formula	symmetry	system	functional	remark	result	measured
monoclinic Zr-Ti-Cu-Ag compound Zr<sub>4</sub>Ti<sub>4</sub>CuAg<sub>3</sub>	Cm, monoclinic	-1.5% isotropic strain within the (010) plane	r2SCAN meta-GGA	-	longest distance from Zr to its first shell of neighbours 3.154 Å; strain normal to the (010) plane 1.706 %	-
cubic Ru-Co-Al compound Ru<sub>6</sub>CoAl	Pm-3, cubic	-	MACE-MPA-0 (machine-learned potential)	-	volume 13.8 Å³/atom	-
CsAu	Pm-3m	-	GW (G₀W₀@PBE)	-	computed smallest direct gap 2.509 eV	-
cubic manganese germanide Mn<sub>3</sub>Ge	Pm-3m, cubic	magnetic ordering: UUD	r2SCAN meta-GGA	-	density of states within about 0.2 eV of the Fermi level 0.563 states/eV per atom; mean Fermi velocity 3.771 10⁵ m/s; spin polarisation near the Fermi level 9.35 %; largest spin moment on one atom 3.528 μB	Mn3Ge (P63/mmc): ordered moment = 2.5 μB (for Mn, roughly, at 100 K, by neutron diffraction, on a powder)
monoclinic C<sub>2</sub>As<sub>2</sub>F<sub>12</sub>N<sub>2</sub>Te<sub>4</sub>	P2<sub>1</sub>/c, monoclinic	P = 3 GPa	r²SCAN+D3(BJ)	-	lattice constant a 6.081 Å; lattice constant b 10.04 Å; lattice constant c 12.56 Å; density 4.375 g/cm³; mean distance to the nearest neighbour 1.797 Å; shortest distance from C to its first shell of neighbours 1.155 Å	-
Pb3Te2Br2	C2/m	-	r2SCAN meta-GGA	-	bulk modulus 15 GPa	-
rhombohedral Cd<sub>2</sub>STe	R3m, rhombohedral	-	PET-OMAD-S (machine-learned potential)	without LO-TO splitting	highest zone-center phonon 255 cm-1	-
orthorhombic Mg<sub>2</sub>HgSe<sub>2</sub>Te	Cmc2<sub>1</sub>, orthorhombic	-	PBE0	-	computed smallest direct gap 2.839 eV	-
trigonal Ga<sub>4</sub>Al<sub>2</sub>As<sub>3</sub>Bi<sub>3</sub>	P3m1, trigonal	-	r2SCAN meta-GGA	-	density 6.018 g/cm³; mean distance to the nearest neighbour 2.546 Å; lattice constant a 4.248 Å; lattice constant c 20.91 Å; mean distance from the Bi site to its 4 nearest neighbours 2.686 Å	-
tetragonal Ti-Ir-Rh-In compound TiIrRhIn	I-4m2, tetragonal	-	PET-MAD-S 1.6 (machine-learned potential)	-	formation energy -0.73 eV/atom	-
monoclinic C<sub>28</sub>H<sub>22</sub>O<sub>2</sub>S<sub>4</sub>	P2<sub>1</sub>/c, monoclinic	P = 2 GPa	DFT-LDA	-	electron effective mass 1.80 m_e	-
tetragonal hafnium titanium oxide HfTiO<sub>4</sub>	P-42<sub>1</sub>m, tetragonal	+1.6% isotropic strain within the (001) plane	DFT (PBEsol)	doubtful	lowest optical phonon at the zone centre (negative if imaginary) -55.82 cm⁻¹	-
rhombohedral radium molybdenum fluoride RaMoF<sub>6</sub>	R-3m, rhombohedral	+1% isotropic strain within the (11-20) plane	r²SCANh	-	magnetic moment 0.25 μB/atom	-
EuMg2	P6/mmm	-	DFT (PBEsol)	-	density 4.077 g/cm³; mean distance to the nearest neighbour 3.158 Å; lattice constant a 5.342 Å; lattice constant c 3.306 Å; mean distance from the Mg site to its 3 nearest neighbours 3.084 Å	-
rock-salt InAs	-	P = 1 GPa	DFT-LDA	-	volume 21.6 Å³/atom	InAs (F-43m) at ambient pressure: volume = 27.79 Å³/atom (diffraction)
monoclinic tungsten aluminum oxide WAlO<sub>4</sub>	P2<sub>1</sub>/c, monoclinic	-	DFT (PBEsol)	-	formation energy -2.46 eV/atom	-